First-principles data

r2SCAN+rVV10 predicts that Cd2Hg2MgSe5 in I-4m2 has a bulk modulus K of 53 GPa.
PBEsol gives Hf2PdC in Cmcm an E_form of -0.80 eV/atom.
r²SCAN predicts that BiMgCs in P6_3/mmc has a ρ of 4.66 g/cm^3, an energy relative to the most stable decomposition products of 118 meV atom⁻¹ and a cohesive energy Ec of 2.07 eV/atom.
r²SCAN gives Ta2Nb2WRe3 in Pn-3m an E_form of -0.35 eV/atom.
Experimentally, NdOCl (P4/nmm) has a volume of 18.25 Å³/atom (diffraction). r2SCAN+rVV10 predicts that NdOCl in P4/nmm has a V/N of 18.3 Å³/atom.
r²SCAN gives TaRu3 in P-6m2 a net spin moment of 0.00 μ_B/atom.
r²SCAN gives V4TlSe4S4 in Cm (remark: the magnetic order is undecided) a maximum atomic magnetic moment μ_max of 1.36 μ_B, a magnetization of 0.18 T, a magnitude of the spin polarization at the Fermi level of 52 % and an energy by which FM order is favored over the best competing order of 1 meV per magnetic atom.
RPBE predicts that the (0001) surface plane of InPd2Li2 in R-3m (remark: on (0001), next to Li and Pd) has a dissociative adsorption barrier of gas-phase CO2 (RPBE) of 0.42 eV, a ΔE‡(CO2* dissociation, RPBE) of 1.30 eV and a transition-state energy ETS for dissociative adsorption of CO2 with the RPBE functional of 0.42 eV.
r2SCAN+rVV10 gives SnSr2 in Pnma (elements: metals) (remark: another defect is cheaper) a minimum anti-site pair energy of 4.22 eV.
r2SCAN+rVV10 gives AgSr2Li2AsTe2 in P6_3/mmc a ρ of 4.87 g/cm^3, an energy relative to the most stable decomposition products of 8 meV atom⁻¹ and a cohesive energy Ec of 3.59 eV/atom.
r²SCAN predicts that GaAg2LiF6 in P2_1/c has a ρ of 5.81 g/cm^3, an energy relative to the most stable decomposition products of -13 meV atom⁻¹ and a cohesive energy Ec of 3.85 eV/atom.
HSE06 with spin-orbit coupling predicts that Bi3AsTe3 in P21/m has a SOC-included electronic gap at the HSE06 level of 0.00 eV and an E_inv (HSE06, negative for inverted bands) of 0.35 eV.